Formula & Symmetry & Case & Method & V/N [Å3/atom] & lab value \\
\hline
orthorhombic ordered Hf0.25Zr0.25Ti0.5O2 & C222 & - & PET-OMat-S (machine-learned potential) & 13.0 & - \\
monoclinic ordered CuIn0.5Al0.5O2 & C2/m & - & PET-MAD-S 1.6 (machine-learned potential) & 11.7 & - \\
tetragonal Ce2RuAlO6 & P4/mmm & under 10 GPa & PET-OMat-S (machine-learned potential) & 11.0 & - \\
tetragonal Ga2AlSb3 & I-4m2 & - & r²SCAN & 29.0 & - \\
tetragonal GdRhIn5 & P4/mmm & - & PET-OMat-S (machine-learned potential) & 23.7 & - \\
NiAs-type vanadium phosphide & P6_3/mmc & - & PET-OMat-S (machine-learned potential) & 13.3 & volume 13.62 Å³/atom (diffraction) \\
rhombohedral Co3PdNi3 & R3 & - & GGA-PBEsol & 11.0 & - \\
cubic BaTaO3 & Pm-3m & - & PET-OMat-S (machine-learned potential) & 14.1 & - \\